First-principles data

Formula & Symmetry & Case & Functional & Remark & Result & observed \\
\hline
FeCo5 & Cmmm & (010) surface, 21.0 Å film & HISS & - & workfunction 4.12 eV & - \\
InNi$_2$Mg(10$\bar{1}$0) surface & P6$_3$/mmc & 3.7 Å thick & GGA-PBEsol & - & workfunction 4.54 eV & - \\
GaCsCl$_3$ & P$\bar{1}$ & - & GGA-PBEsol & - & frequency of the lowest Γ-point optical mode (negative values denote imaginary frequencies) 33.76 cm-1 & - \\
cupric oxide & P4$_2$/mmc & Sb replacing Cu, 1 in every 16 substituted & GGA-PBEsol & doubtful: the cells may be in different spin or electronic states, so their differences needn't come from the stated change & N(E) within ~0.4 eV of E$_F$ 0.579 states/eV per atom & - \\
CrMoW(100) surface & P4/nmm & 9.1 Å thick & GGA-PBEsol & - & E$_{surf}$ 3.65 J m-2 & - \\
In$_5$NAs$_3$Sb & R3m & - & r2SCAN meta-GGA & - & cell length a 4.222 Å; unit-cell edge length c 52.43 Å & - \\
α-OsP4 & P21/c & (010) surface, 14.0 Å film & HSE06 hybrid DFT & - & ionisation energy 5.85 eV & - \\
MnZrGe(010) surface & Pnma & 7.4 Å thick & SCAN+rVV10 & doubtful: it includes the strain energy of another functional's geometry & E$_{surf}$ 2.21 J m-2 & - \\
AuMn$_2$C(11$\bar{2}$0) surface & R$\bar{3}$m & 7.2 Å thick & HSE06 hybrid DFT & - & magnetic moment per atom 1.67 μB/atom & - \\
B8 magnesium telluride(11$\bar{2}$0) surface & - & 10.5 Å thick & DFT-LDA & - & theoretical bandgap 1.04 eV & bulk MgTe (F-43m): band gap = 3.67 eV (2 K) \\
skutterudite Ru$_4$LaAs$_{12}$ & - & Pb replacing As, 1 in every 24 substituted & HISS & - & N(E) within ~0.4 eV of E$_F$ 0.218 states/eV per atom & - \\
ZnNb$_4$Si(101) surface & P4/mcc & 7.8 Å thick & HSE12 & - & N(E) within ~0.2 eV of E$_F$ 0.468 states/eV per atom & - \\
CdGePAs(010) surface & Cc & 8.2 Å thick & PBEsol+D3(BJ) & doubtful: it includes the strain energy of another functional's geometry & E$_{surf}$ 0.93 J m-2 & - \\
Sc$_5$Sb$_4$S & I4/mmm & - & GGA-PBEsol & without LO-TO splitting & highest-frequency Γ mode without LO–TO splitting 327 cm-1 & - \\
Cu$_{12}$Sr & C2/m & neutral Cu vacancy (14-fold site), 26-atom host supercell, Cu-rich regime & PET-OMAD-S (machine-learned potential) & - & defect formation enthalpy ΔH$_f$ 0.95 eV & - \\
Zn$_3$Fe$_4$ & - & (001)-oriented slab, parent-cubic {100} orientation, with a thickness of about 10 Å & DFT-LDA & - & magnetic moment per atom 0.89 μB/atom & - \\